First-principles data

| crystal | space group | method | Reuss bulk modulus at room temperature from a machine-learning interatomic potential [GPa] | expt. |
|---|---|---|---|---|
| ScReC2 | P63/mmc | a learned potential, Reuss's bound at 300 K, on a structure that the potential relaxed and DFT didn't | 286.2 | - |
| LiNi3O4 | Pm-3m | a learned potential, Reuss's bound at 300 K, on a structure that the potential relaxed and DFT didn't | 188.7 | - |
| RuPd3Al4 | Im-3m | a learned potential, Reuss's bound at 300 K, on a structure that the potential relaxed and DFT didn't | 175.9 | - |
| Ba2Au3Ge5 | Ibam | a learned potential, Reuss's bound at 300 K, on a structure that the potential relaxed and DFT didn't | 72.9 | - |
| Li4Rh7P6 | Im-3m | a learned potential, Reuss's bound at 300 K, on a structure that the potential relaxed and DFT didn't | 159.5 | - |
| layered LiFeO2 | R-3m | a learned potential, Reuss's bound at 300 K, on a structure that the potential relaxed and DFT didn't | 121.6 | LiFeO2 (disordered rock salt, Fm-3m): bulk modulus = 152.8 GPa (300 K, synchrotron powder XRD) |
| Cu4AsP | P4/mmm | a learned potential, Reuss's bound at 300 K, on a structure that the potential relaxed and DFT didn't | 115.1 | - |
| Ba2Mg17 | R-3m | a learned potential, Reuss's bound at 300 K, on a structure that the potential relaxed and DFT didn't | 30.5 | - |
| Ca3Ag3Sb2P | P-62m | PET-OMAD, Reuss's bound at 300 K (on a structure that the potential relaxed and DFT didn't) | 53 | - |
| LaPt3P | P4/nmm | a learned potential, Reuss's bound at 300 K, on a structure that the potential relaxed and DFT didn't | 166.6 | - |
| Mg2Pt2In | P4/mbm | PET-OMAD, Reuss's bound at 300 K (on a structure that the potential relaxed and DFT didn't) | 87 | - |
| Ni3MnO4 | R-3m | a learned potential, Reuss's bound at 300 K, on a structure that the potential relaxed and DFT didn't | 192.2 | - |
| NbV2P | P42/mmc | a learned potential, Reuss's bound at 300 K, on a structure that the potential relaxed and DFT didn't | 190 | - |
| YPdSi | Pnma | a learned potential, Reuss's bound at 300 K, on a structure that the potential relaxed and DFT didn't | 119.2 | - |
| Li3ScTe3 | R-3 | a learned potential, Reuss's bound at 300 K, on a structure that the potential relaxed and DFT didn't | 32.2 | - |
| Li2BaHgSb2 | P3m1 | PET-OMAD, Reuss's bound at 300 K, on a structure that the potential relaxed and DFT didn't | 30.4 | - |
| Mg2Ir5SiB2 | P4/mbm | a learned potential, Reuss's bound at 300 K, on a structure that the potential relaxed and DFT didn't | 246.7 | - |
| AgCd | Pnma | PET-OMAD, Reuss's bound at 300 K (on a structure that the potential relaxed and DFT didn't) | 84 | - |
| TcSiP | C2/m | PET-OMAD, Reuss's bound at 300 K (on a structure that the potential relaxed and DFT didn't) | 172 | - |
| NbNi5Ga4 | P63/mmc | a learned potential, Reuss's bound at 300 K, on a structure that the potential relaxed and DFT didn't | 162.3 | - |
| Ba4Pd3 | I-43d | a learned potential, Reuss's bound at 300 K, on a structure that the potential relaxed and DFT didn't | 28.2 | - |
| Pd5TlP3 | Cmcm | a learned potential, Reuss's bound at 300 K, on a structure that the potential relaxed and DFT didn't | 116.5 | - |
| SrCu5P3 | Cmcm | a learned potential, Reuss's bound at 300 K, on a structure that the potential relaxed and DFT didn't | 99.2 | - |
| B20 PdGa | - | a learned potential, Reuss's bound at 300 K, on a structure that the potential relaxed and DFT didn't | 144.1 | - |